G0W0 and the Wannier-Mott model, for the lowest exciton, which may be dark or indirect run on InI (Cmcm), on the r2SCAN+rVV10 structure (remark: estimated for the indirect exciton, with the direct one at 2.05 eV, and with the binding by the Wannier–Mott model) finished: calculated Eg,opt = 1.90 eV
G0W0 and the Wannier-Mott model, for the lowest exciton, which may be dark or indirect run on Ge, on the r2SCAN structure (remark: with the binding by the Wannier–Mott model) finished: calculated Eg,opt = 0.77 eV
r2SCAN with spin-orbit coupling, by independent particles and with the shift to HSE06's gap, where absorption reaches 1 per μm run on alpha-BiB3O6 (C2), on the r2SCAN structure (remark: by direct transitions alone, 0.28 eV above the indirect gap) finished: calculated Eg,opt = 5.15 eV [experiment: band gap = 4.55 eV (single crystal)]
r2SCAN with independent particles and HSE06's gap, where absorption reaches 1 per μm run on Na2Ga2GeS6 (Fdd2), on the r2SCAN structure finished: calculated Eg,opt = 4.02 eV [experiment: band gap = 3.1 eV]
r2SCAN+rVV10 with independent particles and HSE06's gap, where absorption reaches 1 per μm run on Ba6BiB3S12 (P21/c), on the r2SCAN+rVV10 structure finished: calculated Eg,opt = 3.52 eV
r2SCAN+rVV10 with independent particles and HSE06's gap, where absorption reaches 1 per μm run on Na2CdGe2Se6 (Cc), on the r2SCAN+rVV10 structure finished: calculated Eg,opt = 2.59 eV
G0W0 and the Bethe-Salpeter equation, for the lowest exciton, which may be dark or indirect run on Li2In2SiS6 (Cc), on the r2SCAN structure finished: calculated Eg,opt = 3.59 eV [experiment: band gap = 3.61 eV]
r2SCAN with independent particles and HSE06's gap, where absorption reaches 1 per μm run on Rb5Li6B11O22 (C2), on the r2SCAN structure (remark: by direct transitions alone, 0.95 eV above the indirect gap) finished: calculated Eg,opt = 7.04 eV
r2SCAN with independent particles and HSE06's gap, where absorption reaches 1 per μm run on α-CaSiN2, on the r2SCAN structure finished: calculated Eg,opt = 4.89 eV [experiment: optical gap = 4.16 eV (orthorhombic, powder, diffuse reflection spectrum)]
G0W0 and the Wannier-Mott model, for the lowest exciton, which may be dark or indirect run on defect chalcopyrite HgIn2Te4, on the r2SCAN+rVV10 structure (remark: with the binding by the Wannier–Mott model) finished: calculated Eg,opt = 1.44 eV [experiment: band gap = 0.86 eV (defect chalcopyrite (uncertain), 298 K)]
r2SCAN+rVV10 with independent particles and HSE06's gap, where absorption reaches 1 per μm run on defect chalcopyrite HgGa2Se4 (I-4), on the r2SCAN+rVV10 structure finished: calculated Eg,opt = 1.94 eV [experiment: band gap = 1.95 eV (300 K, unpolarized, optical absorption)]
G0W0 and the Bethe-Salpeter equation, for the lowest exciton, which may be dark or indirect run on CdMoTeO6 (P-42_1m), on the r2SCAN+rVV10 structure finished: calculated Eg,opt = 4.20 eV [experiment: band gap = 3.59 eV (tetragonal)]
r2SCAN with independent particles and HSE06's gap, where absorption reaches 1 per μm run on olivine Cd2GeO4, on the r2SCAN structure finished: calculated Eg,opt = 3.57 eV [experiment: band gap = 3.15 eV (powder, photoelectrolysis spectra)]
G0W0 and the Bethe-Salpeter equation, for the lowest exciton, which may be dark or indirect run on orthorhombic SiSe2, on the r2SCAN+rVV10 structure (remark: estimated for the indirect exciton, with the direct one at 3.26 eV) finished: calculated Eg,opt = 3.02 eV [experiment: SiSe2 (phase not stated): band gap = 2.4 eV]
r2SCAN with independent particles and G0W0's gap, where absorption reaches 1 per μm run on aragonite CaCO3 (Pnma), on the r2SCAN structure finished: calculated Eg,opt = 8.46 eV
r2SCAN with independent particles and HSE06's gap, where absorption reaches 1 per μm run on La4FeSb2S10 (Pbcm), on the HSE06 structure finished: calculated Eg,opt = 2.12 eV [experiment: La4FeSb2S10 (phase not stated): optical gap = 1.0 eV]